Simulation summary

[GGA-PBE] MnCoNi6 (P4/mmm, no. 123), -1.6% biaxial strain in the (001) plane: total magnetic moment per atom = 1.08 μB/atom
[GGA-PBEsol] La2AuAgSb4 (P-4m2, no. 115): lattice parameter along the a axis = 4.395 Å, cell length c = 10.51 Å, ρ_calc = 8.751 g cm⁻³, average nearest-neighbor distance ⟨d_NN⟩ = 3.005 Å
[GGA-PBE] aluminum (Fm-3m, no. 225): V/N = 16.4 Å³ per atom; vs experimental value: volume 16.60 Å³/atom (diffraction)
[GGA-PBE] PdPtAsI (P3m1, no. 156): V/N = 21.6 Å³ per atom
[r²SCAN] BaSrPt10 (P6/mmm, no. 191): E_form = -0.58 eV atom⁻¹
[GGA-PBEsol] Al2RuFeO6 (C2/m): V/N = 11.3 Å³ per atom
[r²SCAN] wurtzite SiGe (P63mc, no. 186): bulk modulus K = 86 GPa
[GGA-PBE] GaAl3O6 (Cm, no. 8): smallest first-neighbour distance of gallium = 1.949 Å, longest Ga bond length in the first coordination shell = 2.087 Å
[DFT-LDA] InB3N4 (P-43m, no. 215): average electron effective mass = 0.86 m0
[SevenNet-0+D3(BJ) (machine-learned potential)] CdZnPt2F12 (P-1, no. 2): VRH shear modulus G = 16.15 GPa, modulus of elasticity (Hill average) = 42.11 GPa
[DFT-LDA] LiPdGaF6 (P-31c) (remark: doubtful: it includes the strain energy of another functional's geometry): E_form = -2.33 eV atom⁻¹
[GGA-PBEsol] FeTi2S2Se2 (C2/m, no. 12), at 5 GPa: longest Se bond length in the first coordination shell = 2.551 Å, (V − V_0)/V_0 = -3.839 %